Simulation summary

Crystal	Symmetry	Theory	Remark	Heat of formation [eV atom⁻¹]	observed
Zr$_2$Cu$_2$GaAl	P$\bar{6}$m2, #187	DFT (PBEsol)	-	-0.43	-
BaSrCd$_2$F$_8$	Cm, #8	SevenNet-l3i5 (machine-learned potential)	-	-3.05	-
BiScSb$_2$S$_6$	R3m, #160	r2SCAN+D3(BJ)	-	-0.82	-
SnHg2TeSSe	P21	PET-MAD-S 1.6 (machine-learned potential)	-	-0.22	-
CsKZrF6	P312	WC	doubtful: it includes the strain energy of another functional's geometry	-3.41	-
HfTeSe2S2	P-1	HSE06+D3(BJ)	-	-0.83	-
Sc$_4$SiSeS$_2$	P2/m, #10	rSCAN	doubtful: it includes the strain energy of another functional's geometry	-1.75	-
ScZn$_5$	F$\bar{4}$3m, #216	TPSS	doubtful: it includes the strain energy of another functional's geometry	-0.12	-
ZrGe	P6$_3$/mmc, #194	TM	-	-0.86	-
ilmenite-type NaNbO$_3$	-	hybrid DFT (HSE06)	-	-2.60	NaNbO3 (orthorhombic perovskite, Pbcm): formation enthalpy = -1299 kJ/mol, or -2.692 eV/atom (powder, 298 K, oxide melt solution calorimetry with thermochemical cycle)
MgPb$_3$Sn$_2$Te$_6$	C2/m, #12	DFT (r2SCAN)	-	-0.49	-
ZrTiSi	Fmmm, #69	SOGGA	-	-0.80	-
K$_2$AuLiS$_2$	C2/m, #12	hybrid DFT (HSE06)	doubtful: it includes the strain energy of another functional's geometry	-1.00	-
HfTaNb$_4$N$_6$	P$\bar{6}$m2, #187	DFT (PBEsol)	-	-1.38	-
CaHe2TiF6	Fm-3m	DFT (PBEsol)	-	-2.92	-
Cd$_5$S$_2$Se$_2$Te	R3m, #160	vdW-DF-C09	-	-0.54	-
Al3InP2AsSb	P1	hybrid DFT (HSE06)	-	-0.49	-
TlScTe$_2$	R3m, #160	r2SCAN+rVV10	-	-1.07	-
NiCo2SiGe	P-6m2	DFT (PBEsol)	-	-0.33	-
Y$_2$CuGe	Amm2, #38	DFT (PBEsol)	-	-0.62	-
Sc$_4$SbGaN$_2$	P$\bar{6}$m2, #187	DFT-LDA	doubtful: it includes the strain energy of another functional's geometry	-1.55	-
Cd$_2$Sn$_2$AsP$_3$	C2, #5	DFT (r2SCAN)	-	-0.18	-
MoCo$_4$Al$_3$	P4/mmm, #123	r2SCAN+rVV10	-	-0.38	-
Sc2NbVO7	Cm	hybrid DFT (HSE06)	-	-3.20	-